Simulation summary

hafnium tantalum aluminum carbide (HfTaAlC) [P-3m1], P-3m1 order with 17% unlike pairs by r2SCAN -> volume 15 Å³/atom
Mn2Ir2SnSi [Pmn21] by PBE -> DOS within ~0.4 eV of EF 0.515 states/eV per atom, DOS spin polarization near EF -18.95 %, max. atomic spin moment ms 3.562 μB
titanium niobium oxide (TiNbO4) [P-421m] by PBE -> max. atomic spin moment ms 0.216 μB
Mo-Co-Ni-Cu compound MoCoNiCu [I-4m2], +0.75% shear strain between [110] and [001] by PBE -> nearest-neighbor distance averaged over all atoms 2.538 Å, shortest bond length from Cu to its first coordination sphere 2.538 Å, distance from copper to the furthest atom in its first coordination sphere 2.608 Å
tungsten phosphide [P-6m2], +2% uniaxial strain along [11-20], other dimensions held by SevenNet-l3i5 (machine-learned potential) -> energy relative to the unstrained structure 4.439 meV atom⁻¹, stress along the uniaxial loading direction (positive for tension) 4.856 GPa
GeHfO7Sc2 [Cm] by MACE-MPA-0 (machine-learned potential) -> polycrystalline shear modulus in the Voigt-Reuss-Hill approximation 42.67 GPa, E_VRH 115.0 GPa, Poisson's ratio from the Hill-averaged bulk and shear moduli 0.348, longitudinal wave velocity of the polycrystalline aggregate 6.103 km s⁻¹, shear sound speed (polycrystalline) 2.944 km s⁻¹, ΘD (elastic) 409.9 K
W-Ir compound WIr [P4/nmm] by LDA -> density of states at the Fermi level 0.631 states/eV per atom, ⟨vF⟩ 5.272 10⁵ m/s
wurtzite SiGe [P63mc], -1.2% biaxial strain in the (11-20) plane by Tersoff (force field) -> lowest optical phonon frequency at Γ (imaginary shown as negative) 123.7 1/cm
bismuth telluride [R-3m], -1.5% biaxial strain in the (0001) plane by PBE+D3(BJ) -> hole effective mass (harmonic mean over directions) 0.057 mₑ, energy relative to the unstrained structure 3.356 meV atom⁻¹, mean in-plane normal stress in the tension-positive convention -1.035 GPa; vs experiment: unstrained Bi2Te3 (R-3m): hole mass = 0.2 m_e (300 K)
CdSnO2, sheet by PBEsol -> computed smallest valence-to-conduction band gap at the same k-point 1.556 eV
rubidium tin arsenide (Rb2SnAs2) [Ibam] by r2SCAN -> hole effective mass (harmonic mean over directions) 1.162 mₑ
cubic perovskite strontium manganite, at 4.5 GPa by MACE-MPA-0 (machine-learned potential) -> B0 146 GPa; vs experiment: SrMnO3 (6-layer polytype, P63/mmc) at ambient pressure: bulk modulus = 143.7 GPa (powder, synchrotron XRD in diamond anvil cell)
magnesium scandium aluminum oxide (MgScAlO4) [R3m], +1.6% uniaxial strain along [11-20] by PBE -> volume 11 Å³/atom
Hf-Ta-W-Cr compound HfTa2W2Cr [C2/m] by PET-OMat-S (machine-learned potential) (remark: without LO-TO splitting) -> maximum zone-center phonon frequency (no LO-TO splitting) 336 1/cm
O4SiSn [P2] by rigid-ion Morse (force field) -> lowest optical phonon frequency at Γ (imaginary shown as negative) 23.89 1/cm
Ni-Sn-Bi compound Ni3Sn2Bi2 [Cm], -2% biaxial strain in the (010) plane by MACE-MPA-0 (machine-learned potential) -> volume 19 Å³/atom
Ge3N8Si3 [Pm], +1.6% biaxial strain in the (001) plane, other dimensions held by r2SCAN (remark: doubtful) -> energy relative to the unstrained structure 8.875 meV atom⁻¹
Zr-Mn compound Zr3Mn [P4/mmm] by PET-OMat-S (machine-learned potential) -> polycrystalline shear modulus in the Voigt-Reuss-Hill approximation 17.95 GPa, E_VRH 50.83 GPa, Poisson's ratio from the Hill-averaged bulk and shear moduli 0.416
LaPb2TaO6 [C2/m], +3% biaxial strain in the (001) plane by PBEsol -> electron effective mass 0.35 mₑ
S5Se2Sn4Te [Cm], +0.75% biaxial strain in the (001) plane by r2SCAN -> computed smallest valence-to-conduction band gap at the same k-point 0.427 eV
potassium calcium iron fluoride (K2CaFeF7) [Imma] by PBE+U -> volume 17 Å³/atom
wurtzite GaN [P63mc], +1% biaxial strain in the (0001) plane by GW (G0W0 from PBE) -> computed smallest valence-to-conduction band gap at the same k-point 2.971 eV; vs experiment: unstrained GaN (wurtzite, P63mc): band gap = 3.4 eV (at Γ)
Li-Au-Al-Pb compound Li4Au2AlPb [R3m] by PET-OMAD-S (machine-learned potential) -> B0 58 GPa
barium zirconium titanium oxide (Ba2ZrTiO6) [Fm-3m] by r2SCAN -> volume 14 Å³/atom
cadmium zinc telluride (CdZnTe2) [P-4m2] by PBE -> electron effective mass 0.07 mₑ
strontium aluminum niobate [P4/mmm], -1% biaxial strain in the (100) plane by B3LYP -> computed smallest valence-to-conduction band gap at the same k-point 2.669 eV
titanium tin sulfide (TiSn2S6) [P-3m1] by CHGNet 0.3.0+D3(BJ) (machine-learned potential) -> volume 21 Å³/atom
lithium cadmium zinc phosphide (Li2CdZnP2) [R3m], -3% uniaxial strain along [1-100] by PBE+D3 -> electron effective mass 0.10 mₑ
ZrSiC2 [P3m1] by PET-MAD-S 1.6 (machine-learned potential) -> second-order elastic constant C44 49.47 GPa, Poisson's ratio from the Hill-averaged bulk and shear moduli 0.291
SnSi5C6 [P3m1], -2.4% biaxial strain in the (0001) plane by TPSS -> electron effective mass 0.53 mₑ
Sc2InAl2N5 [R-3m] by PET-MAD-S 1.6+D3(BJ) (machine-learned potential) -> lowest optical phonon frequency at Γ (imaginary shown as negative) 108.2 1/cm
hafnium zirconium nitride (Hf4ZrN5) [I4/m], -1.6% biaxial strain in the (001) plane by r2SCAN -> lattice parameter a 7.042 Å, length of lattice vector c 4.558 Å, mass per unit volume 12.86 g/cm³, nearest-neighbor distance averaged over all atoms 2.209 Å, shortest bond length from N to its first coordination sphere 2.199 Å, distance from nitrogen to the furthest atom in its first coordination sphere 2.279 Å